Compound, Symmetry, Case, Method, Remark, Result, experimental value
Ge2Si4W3, No. 8, -, DFT-r2SCAN, -, unit-cell parameter a 8.567 Å; unit cell dimension b 3.250 Å; c-axis lattice parameter 9.761 Å; density 10.69 g cm⁻³; average nearest-neighbor distance 2.604 Å; lattice parameter β (conventional cell) 112.3 degrees, -
HfN5NbTi3, No. 160, -, DFT-PBE, -, unit-cell parameter a 3.074 Å; c-axis lattice parameter 37.67 Å; density 7.837 g cm⁻³; average nearest-neighbor distance 2.157 Å; minimum distance from Hf to its nearest neighbors 2.215 Å; distance from Hf to its farthest first-shell neighbor 2.219 Å, -
tungsten ditelluride, -, sheet, DFT-PBEsol, -, unit-cell parameter a 3.428 Å; unit cell dimension b 6.240 Å; average nearest-neighbor distance 2.728 Å; distance between the outermost atomic planes 4.158 Å, -
Nb3Si4Zr, No. 6, at p = 2 GPa, DFT (LDA), -, unit-cell parameter a 5.038 Å; unit cell dimension b 3.698 Å; c-axis lattice parameter 6.521 Å; density 6.593 g cm⁻³; average nearest-neighbor distance 2.494 Å; average of the 7 shortest interatomic distances from the Nb site 2.634 Å, -
AsNa3Se4, No. 114, at p = 3 GPa, DFT (LDA), -, unit-cell parameter a 6.950 Å; c-axis lattice parameter 6.949 Å; density 4.549 g cm⁻³; average nearest-neighbor distance 2.530 Å; average distance from the Se site to its first coordination shell 2.334 Å, -
Al2B4N3P3, No. 8, -, PBE+D3(BJ), -, unit-cell parameter a 14.04 Å; unit cell dimension b 2.873 Å; c-axis lattice parameter 8.769 Å; density 2.523 g cm⁻³; average nearest-neighbor distance 1.641 Å; lattice parameter β (conventional cell) 120.3 degrees, -
BaPbTi2O6, Fm-3m, at 12 GPa, DFT-PBEsol, -, unit-cell parameter a 7.751 Å; density 7.649 g cm⁻³; average nearest-neighbor distance 2.098 Å; minimum distance from O to its nearest neighbors 1.938 Å; distance from O to its farthest first-shell neighbor 1.938 Å; volume strain ε_V -5.537 %, -
FeHfSe, No. 216, +1.2% [111] uniaxial strain, DFT-PBEsol, -, unit-cell parameter a 5.747 Å; density 10.97 g cm⁻³; average nearest-neighbor distance 2.480 Å; minimum distance from Se to its nearest neighbors 2.478 Å; distance from Se to its farthest first-shell neighbor 2.518 Å; average Poisson strain -0.377 %, -
ordered Al1.5Ga0.5O3, No. 8, biaxially strained by +1.5% in the (010) plane, DFT-PBE, -, unit-cell parameter a 12.28 Å; unit cell dimension b 2.962 Å; c-axis lattice parameter 5.806 Å; density 3.994 g cm⁻³; average nearest-neighbor distance 1.822 Å; minimum distance from O to its nearest neighbors 1.776 Å, -
cubic PbHfO3, Pm-3m, at 2 GPa, DFT-PBE, -, unit-cell parameter a 4.136 Å; density 10.18 g cm⁻³; average nearest-neighbor distance 2.240 Å; minimum distance from O to its nearest neighbors 2.068 Å; distance from O to its farthest first-shell neighbor 2.068 Å; volume strain ε_V -1.165 %, -
CuPt-ordered Ga0.5Al0.5As, -, -1.5% [0001] uniaxial strain, DFT-PBEsol, -, unit-cell parameter a 4.036 Å; c-axis lattice parameter 19.40 Å; density 4.489 g cm⁻³; average nearest-neighbor distance 2.446 Å; minimum distance from As to its nearest neighbors 2.442 Å; distance from As to its farthest first-shell neighbor 2.464 Å, -
AlGaNP, No. 156, biaxially strained by +1.6% in the (0001) plane, DFT-PBE, -, unit-cell parameter a 3.576 Å; c-axis lattice parameter 11.62 Å; density 3.658 g cm⁻³; average nearest-neighbor distance 2.073 Å; minimum distance from N to its nearest neighbors 1.905 Å; distance from N to its farthest first-shell neighbor 2.136 Å, -
AgCoNi, No. 156, -, DFT-PBEsol, doubtful, unit-cell parameter a 2.625 Å; c-axis lattice parameter 6.376 Å; density 9.841 g cm⁻³; average nearest-neighbor distance 2.466 Å; minimum distance from Ag to its nearest neighbors 2.625 Å; distance from Ag to its farthest first-shell neighbor 2.738 Å, -
MgSe2Sr, No. 166, biaxially strained by -1.5% in the (0001) plane, DFT-PBEsol, -, unit-cell parameter a 4.063 Å; c-axis lattice parameter 20.39 Å; density 4.611 g cm⁻³; average nearest-neighbor distance 2.837 Å; minimum distance from Sr to its nearest neighbors 3.034 Å; distance from Sr to its farthest first-shell neighbor 3.034 Å, -
In2MgO6Zn2, No. 160, biaxially strained by +1.6% in the (0001) plane, DFT-PBEsol, -, unit-cell parameter a 3.475 Å; c-axis lattice parameter 41.07 Å; density 5.577 g cm⁻³; average nearest-neighbor distance 2.009 Å; minimum distance from Zn to its nearest neighbors 1.941 Å; distance from Zn to its farthest first-shell neighbor 2.075 Å, -
AsB3Sb2, No. 44, biaxially strained by -0.75% in the (001) plane, DFT-PBEsol, -, unit-cell parameter a 3.565 Å; unit cell dimension b 10.70 Å; c-axis lattice parameter 5.111 Å; density 5.978 g cm⁻³; average nearest-neighbor distance 2.129 Å; minimum distance from B to its nearest neighbors 2.059 Å, -
siderite (iron carbonate), No. 167, biaxially strained by +2% in the (11-20) plane, DFT-PBEsol, -, unit-cell parameter a 4.725 Å; c-axis lattice parameter 15.19 Å; density 4.007 g cm⁻³; average nearest-neighbor distance 1.453 Å; minimum distance from C to its nearest neighbors 1.291 Å; distance from C to its farthest first-shell neighbor 1.294 Å, "unstrained FeCO3 (calcite type, R-3c): density = 3.96 g/cm³; unstrained FeCO3 (siderite, calcite type, R-3c): a = 4.689, c = 15.373 Å"
Pt3Zn3As2, Pmm2, -, DFT-PBEsol, -, unit-cell parameter a 4.727 Å; unit cell dimension b 5.797 Å; c-axis lattice parameter 4.478 Å; density 12.60 g cm⁻³; average nearest-neighbor distance 2.602 Å, -
silver indium tungstate, No. 13, biaxially strained by -0.8% in the (001) plane, DFT-r2SCAN, -, unit-cell parameter a 10.18 Å; unit cell dimension b 5.798 Å; c-axis lattice parameter 5.093 Å; density 7.938 g cm⁻³; average nearest-neighbor distance 1.907 Å; minimum distance from W to its nearest neighbors 1.744 Å, "AgInW2O8 (P2/c): a = 10.44, b = 5.87, c = 5.07 Å (crystal structure determination, on the paper's own axes)"
As4Ba3Cd2, No. 12, -, DFT-PBE, -, unit-cell parameter a 17.29 Å; unit cell dimension b 4.654 Å; c-axis lattice parameter 7.414 Å; density 5.625 g cm⁻³; average nearest-neighbor distance 2.926 Å; lattice parameter β (conventional cell) 112.0 degrees, "a = 17.089, b = 4.608, c = 7.304 Å (single crystal, 296 K, single-crystal X-ray diffraction, on the paper's own axes)"
GeNiPt3Si3, No. 6, at p = 4 GPa, DFT-PBEsol, -, unit-cell parameter a 5.422 Å; unit cell dimension b 3.550 Å; c-axis lattice parameter 5.905 Å; density 11.70 g cm⁻³; average nearest-neighbor distance 2.367 Å; minimum distance from Pt to its nearest neighbors 2.336 Å, -
ordered Sc0.25Al0.75N, No. 221, at p = 12 GPa, DFT-PBE, -, unit-cell parameter a 4.149 Å; density 4.228 g cm⁻³; average nearest-neighbor distance 2.075 Å; minimum distance from Sc to its nearest neighbors 2.075 Å; distance from Sc to its farthest first-shell neighbor 2.075 Å; volume strain ε_V -4.653 %, -
Br10CoY6, No. 2, -2% [100] uniaxial strain, DFT-PBEsol, -, unit-cell parameter a 7.016 Å, -
WC-type NbN, P-6m2, +1.5% biaxial strain in the (11-20) plane, DFT-PBE, -, unit-cell parameter a 2.987 Å; c-axis lattice parameter 2.924 Å; density 7.949 g cm⁻³; average nearest-neighbor distance 2.247 Å; minimum distance from N to its nearest neighbors 2.247 Å; distance from N to its farthest first-shell neighbor 2.266 Å, "unstrained NbN (B1 (NaCl), Fm-3m): density = 8.43 g/cm³; unstrained NbN (WC type, P-6m2): a = 2.95, c = 2.772 Å (N-deficient, NbN0.80-NbN0.90)"
gold(III) oxide, No. 43, -, DFT-PBE, -, unit-cell parameter a 10.60 Å; unit cell dimension b 12.99 Å; c-axis lattice parameter 4.058 Å; density 10.51 g cm⁻³; average nearest-neighbor distance 2.004 Å, "a = 10.52, b = 12.827, c = 3.838 Å (diffraction, on the paper's own axes), density = 10.61 g/cm³"
corundum-type Mg4O9Ta2, -, -, DFT-PBE, -, unit-cell parameter a 5.207 Å; c-axis lattice parameter 14.17 Å; density 6.018 g cm⁻³; average nearest-neighbor distance 1.980 Å, "a = 5.161, c = 14.043 Å"
CuGe2SnO5, P3m1, +0.75% uniaxial strain along [1-100], rev-vdW-DF2, -, unit-cell parameter a 3.188 Å; c-axis lattice parameter 15.19 Å; density 5.089 g cm⁻³; average nearest-neighbor distance 2.018 Å; minimum distance from Sn to its nearest neighbors 2.096 Å; distance from Sn to its farthest first-shell neighbor 2.125 Å, -
CuInO, No. 15, at p = 2.5 GPa, DFT-r2SCAN, -, unit-cell parameter a 6.861 Å; unit cell dimension b 6.143 Å; c-axis lattice parameter 10.25 Å; density 6.244 g cm⁻³; average nearest-neighbor distance 1.989 Å; minimum distance from O to its nearest neighbors 1.809 Å, -
stannite-type CZTS, -, -, DFT-PBEsol, -, unit-cell parameter a 5.374 Å; c-axis lattice parameter 10.77 Å; density 4.694 g cm⁻³; average nearest-neighbor distance 2.301 Å; minimum distance from Zn to its nearest neighbors 2.335 Å; distance from Zn to its farthest first-shell neighbor 2.335 Å, "a = 5.427, c = 10.848 Å (kesterite, powder, X-ray diffraction), density = 4.54 g/cm³ (kesterite, powder, measured density, not X-ray, direct density measurement)"
ordered Ge1.5Si1.5N4, No. 6, biaxially strained by +1% in the (010) plane, DFT-PBEsol, -, unit-cell parameter a 7.896 Å; unit cell dimension b 2.982 Å; c-axis lattice parameter 7.907 Å; density 4.249 g cm⁻³; average nearest-neighbor distance 1.771 Å; minimum distance from N to its nearest neighbors 1.743 Å, -
Al2CGeMg, No. 156, -, DFT-r2SCAN, -, unit-cell parameter a 3.748 Å; c-axis lattice parameter 6.295 Å; density 3.533 g cm⁻³; average nearest-neighbor distance 2.276 Å; minimum distance from Mg to its nearest neighbors 2.687 Å; distance from Mg to its farthest first-shell neighbor 2.937 Å, -
InGa3TeSe3, P3m1, +2% uniaxial strain along [11-20], PBE+D3(BJ), -, unit-cell parameter a 3.904 Å; c-axis lattice parameter 16.32 Å; density 5.241 g cm⁻³; average nearest-neighbor distance 2.544 Å; minimum distance from In to its nearest neighbors 2.615 Å; distance from In to its farthest first-shell neighbor 2.788 Å, -